Crystal, Symmetry, Case, Method, Remark, Result, observed
LaLuO3, P3m1, on the lattice of LaGdO3, HSE06, -, computed Eg (direct) 5.850 eV, "unstrained LaLuO3 (perovskite, Pnma): optical gap 5.6 eV"
ordered W0.5Mo0.5S2, -, freestanding sheet, HSE06, -, conduction band minimum below the vacuum level 3.77 eV, -
LiAgSb2O6, "R32, no. 155", -, GGA-PBEsol, -, formation energy per atom -1.36 eV atom⁻¹, -
cubic ScN, -, -, r²SCAN, without LO-TO splitting, top zone-centre optical mode 306 cm-1, "ScN (Fm-3m): highest zone-centre phonon 340.7 cm⁻¹ (film, spectroscopic ellipsometry)"
cubic GaN, -, -, LDA, -, bulk modulus 199 GPa, "GaN (wurtzite, P63mc): bulk modulus 195 GPa"
B2 PtAl, Pm-3m, -, GGA-PBE, without LO-TO splitting, top zone-centre optical mode 211 cm-1, -
HfZrGe2O8, "P-4m2, no. 115", -, SevenNet-0 (machine-learned potential), -, formation energy per atom -2.31 eV atom⁻¹, -
CsPbCl2Br, P4/mmm, "-3% uniaxial strain along [100], other dimensions held", SCAN, -, conduction-band effective mass 0.21 m_e, -
Ru2Rh, "Cmcm, no. 63", uniaxially strained by -1.6% along [100], r²SCAN, -, "electronic density of states near the Fermi level (within about 0.2 eV) 0.839 states/eV per atom; energy difference ΔE with respect to the unstrained lattice 5.571 meV atom⁻¹; σ (uniaxial, tension positive) -8.156 GPa", -
B5P3As2, "R3m, no. 160", "uniaxial ε_[0001] = +3%, ε⊥ = 0", GGA-PBEsol, -, lowest optical phonon frequency at Γ (imaginary shown as negative) 104.4 cm-1; average high-frequency dielectric constant 9.668; orientationally averaged refractive index in the long-wavelength limit 3.109; signed birefringence (nε − nω) 0.092, -
V2STe2, "P3m1, no. 156", (0001) in-plane biaxial strain of -1.2%, MACE-MPA-0 (machine-learned potential), -, energy difference ΔE with respect to the unstrained lattice 2.406 meV atom⁻¹; average in-plane stress (tensile positive) -1.342 GPa, -
NbSbI, "P-6m2, no. 187", -, MACE-MPA-0 (machine-learned potential), doubtful: it includes the strain energy of another functional's geometry, formation energy per atom -0.16 eV atom⁻¹, -